DFT results

compound  symmetry  system  functional  atomic volume [Å3/atom]  lab value
NbIr  P4/mmm  -1.6% biaxial strain in the (110) plane  r2SCAN  15.7  unstrained NbIr (P4/mmm): volume 15.67 Å³/atom (diffraction)
RbScGeCl6  P312  -  PBEsol  30.8  -
platinum carbide Pt3C  R-3c  -  MACE-MPA-0 (machine-learned potential)  13.8  -
CaAlSiO4F  C2/c  -  PBEsol+D3  10.6  volume 10.75 Å³/atom (diffraction)
monoclinic Cu2GeS3  -  +0.75% (001) biaxial strain  HISS  18.6  -
LuIr2B2N  I4/mmm  -  PBEsol  11.9  -
titanium platinum germanide TiPtGe  P-6m2  -  HSE06  15.2  -
BeMgSi2As4  I-42m  -  BEEF-vdW  21.7  -